{"compound": "ScRhZn4", "space_group": "F-43m, no. 216", "system": "ε_[001] = +2.4%, uniaxial", "method": "sX-LDA", "calculated band gap [eV]": 0.15}
{"compound": "HfTiSe2Te2", "space_group": "P2/m, no. 10", "system": "ε_[010] = +1%, uniaxial", "method": "r²SCAN-L", "calculated band gap [eV]": 0.00}
{"compound": "Zr2C", "space_group": "Fd-3m, no. 227", "system": "fixed Ti2C cell", "method": "HSE06", "calculated band gap [eV]": 0.00}
{"compound": "BaCaMo2O8", "space_group": "I-4, no. 82", "method": "DD-RSH-CAM", "calculated band gap [eV]": 6.89}
{"compound": "Ir10NiAg", "space_group": "I4/mmm", "method": "rVV10", "calculated band gap [eV]": 0.00}
{"compound": "InAl3P3Sb", "space_group": "Pmm2, no. 25", "system": "-3% equibiaxial strain in (001)", "method": "HSE06", "calculated band gap [eV]": 1.12}
{"compound": "BeZn2Se3", "space_group": "Imm2, no. 44", "method": "HISS+SOC", "calculated band gap [eV]": 3.45}
{"compound": "CsSrCO3F", "space_group": "P-6m2, no. 187", "method": "LDA", "calculated band gap [eV]": 4.02}
{"compound": "Mg4ZnS2Te3", "space_group": "R3m, no. 160", "method": "r²SCAN", "calculated band gap [eV]": 1.92}
{"compound": "In3AlNSb3", "space_group": "Amm2", "system": "+3% shear strain between [010] and [001]", "method": "PBEsol", "calculated band gap [eV]": 0.00}
{"compound": "MgZn2Te3", "space_group": "P3m1, no. 156", "method": "RS-DDH", "calculated band gap [eV]": 2.30}
{"compound": "Li2ZrO3", "space_group": "Cmmm, no. 65", "lab value": "Li2ZrO3 (C2/c): smallest direct gap 5.5 eV (powder, UV-vis diffuse reflectance)", "method": "PBEsol", "calculated band gap [eV]": 3.53}
{"compound": "ZnTa3B8", "space_group": "P6/mmm", "method": "HSE06", "calculated band gap [eV]": 0.00}
{"compound": "MgVO3", "space_group": "Cmcm, no. 63", "system": "+0.8% equibiaxial strain in (100)", "method": "r²SCAN", "calculated band gap [eV]": 1.82}
{"compound": "AlBN2", "space_group": "P-4m2", "system": "at 2.5 GPa", "method": "r²SCAN", "calculated band gap [eV]": 3.63}
{"compound": "MgSnN2", "space_group": "I4_1/amd, no. 141", "lab value": "MgSnN2 (alloy, Fm-3m): band gap 2.3 eV", "method": "HSE06", "calculated band gap [eV]": 2.94}